DFT results

Sr₂Au₂SSeF₂ (P4mm) | AM05 | theoretical minimum vertical band gap: 0.331 eV
vacancy-ordered double perovskite Cs₂TiCl₆ | PET-MAD-S 1.6+D3(BJ) (machine-learned potential) | mean atomic volume: 29.2 Å^3/atom [measured: volume 29.64 Å³/atom (diffraction)]
CuAuSn (P4/nmm) | r2SCAN meta-GGA | density of states within about 0.2 eV of the Fermi energy: 0.348 states/eV per atom | intraband plasma frequency ω_p (isotropic average): 7.521 eV | ab-plane unscreened plasma frequency: 7.530 eV | ħω_p,c: 7.504 eV | orientation-averaged ρλ product: 10.06 10⁻¹⁶ Ω m² | product of resistivity and electron mean free path in the ab plane: 9.917 10⁻¹⁶ Ω m²
Co₃IrNi (Cm) | r2SCAN+rVV10 (remark: doubtful: it includes the strain energy of another functional's geometry) | ΔE_mix vs. I4/m Ir₄Ni and I4/m Co₄Ni: 9.641 meV atom⁻¹